DFT results

Al2MgBa2O6 (R-3m) by r2SCAN meta-GGA => atomic volume 15 Å3/atom
GaInTeS5 (P1) by TM => atomic volume 26 Å3/atom
CuMn (P4/mmm) by HISS => atomic volume 15 Å3/atom
HfSeTe (P3m1) by rVV10 => atomic volume 29 Å3/atom
RbCsHCl (R3m), +0.8% biaxial strain in the (0001) plane by WC => atomic volume 34 Å3/atom
InZnCa (C2/m) by DFT (PBEsol) => atomic volume 23 Å3/atom
TiPbO3 (P2_1/m) by HSE06 hybrid DFT => atomic volume 16 Å3/atom [measured: TiPbO3 (P4mm): volume 12.63 Å³/atom (diffraction)]
Cu6AsN (Fm-3m) by r2SCAN meta-GGA => atomic volume 18 Å3/atom
Ruddlesden–Popper Ti2Sr3O7 (I4/mmm), -1.6% biaxial strain in the (001) plane by rigid-ion Morse (force field) => atomic volume 13 Å3/atom [measured: unstrained Ti2Sr3O7 (I4/mmm): volume 12.92 Å³/atom (diffraction)]
BaAl2Se2Te2 (Cccm), +1% uniaxial strain along [100] by DFT (PBEsol) => atomic volume 31 Å3/atom
Ni5V (C2/m), +1.5% uniaxial strain along [001] by DFT (PBEsol) => atomic volume 11 Å3/atom
ordered AlP0.75Sb0.25 (Amm2) by PET-OMat-S (machine-learned potential) => atomic volume 23 Å3/atom
In2Ga3AlN6 (P3m1) by r2SCAN meta-GGA => atomic volume 13 Å3/atom
NiRhCaSi2 (I-4m2), -1.2% uniaxial strain along [110] by DFT (PBEsol) => atomic volume 15 Å3/atom
PtIr2Ti3 (P4/mmm), -2.4% biaxial strain in the (001) plane by HSE06 hybrid DFT => atomic volume 15 Å3/atom
CrZrN (P4/nmm) by DFT (PBEsol) => atomic volume 12 Å3/atom
SC16 GaAs (Pa-3), +3% uniaxial strain along [001] by GFN1-xTB (tight binding) => atomic volume 22 Å3/atom [measured: unstrained GaAs (F-43m): volume 22.59 Å³/atom (diffraction)]
Al2InP3 (Imm2), at 4 GPa by r2SCAN meta-GGA => atomic volume 21 Å3/atom
Hg2OS (Cm) by DFT (PBEsol) => atomic volume 20 Å3/atom
Ga4Pt3Y (P4/mmm) by r2SCAN+SOC => atomic volume 18 Å3/atom
NiAs-type ScTe, +1.5% uniaxial strain along [11-20] by HSE06 hybrid DFT => atomic volume 26 Å3/atom
Ta3C2As (P6_3/mmc) by HSE06 hybrid DFT => atomic volume 13 Å3/atom
hexagonal perovskite Ta4Ba5O15, +1% biaxial strain in the (0001) plane by DFT (PBEsol) => atomic volume 14 Å3/atom [measured: unstrained Ta4Ba5O15 (P-3m1): volume 14.23 Å³/atom (diffraction)]
SnSi4Ge5 (Imm2) by HSE06 hybrid DFT => atomic volume 23 Å3/atom
In2O3 (P31c) by PET-OMat-S+D3(BJ) (machine-learned potential) => atomic volume 14 Å3/atom [measured: In2O3 (R-3c): volume 12.61 Å³/atom (diffraction)]
Cu6BSn2 (Fm-3m) by AM05 => atomic volume 13 Å3/atom
rock-salt ScN (Fm-3m) by r2SCAN-L => atomic volume 11 Å3/atom [measured: volume 10.94 Å³/atom (diffraction)]
ordered Mg0.5Cd0.5Sc (Fm-3m) by HSE03 => atomic volume 23 Å3/atom
InHf2 (P6_3/mmc) by PET-OMAD-S (machine-learned potential) => atomic volume 21 Å3/atom
Ta2WAl9 (Fmmm) by MACE-MPA-0 (machine-learned potential) => atomic volume 15 Å3/atom
cubic InN by DFT-LDA => atomic volume 15 Å3/atom [measured: InN (P63mc): volume 15.39 Å³/atom (diffraction)]
PdNiTi2La (I4mm) by MS-B86bl => atomic volume 19 Å3/atom